First-principles data

At the optB88-vdW level, C₃NbTaTi (#164) (P3̄m1 ordered phase, 33% dissimilar pairs) shows a density of electronic states g(E) within roughly 0.4 eV on either side of the Fermi level of 0.323 states/eV per atom.
At the GFN1-xTB (tight binding) level, rock-salt PbSe (#225) (under an applied pressure of 4 GPa) shows a volume of 25.0 Å3/atom. In the lab, PbSe (Fm-3m) at ambient pressure shows a volume of 28.71 Å³/atom (diffraction).
According to GFN1-xTB (tight binding), GeSi (#156) (+2% isotropic strain within the (101̄0) plane) has a wavenumber of the lowest-lying optical phonon at the Brillouin zone centre (negative if imaginary) of 57.11 cm⁻¹.
According to PBE0@PBE, LuO₄Ta (#115) (under an applied pressure of 3 GPa) has a calculated smallest valence-to-conduction band gap at the same k-point of 5.868 eV.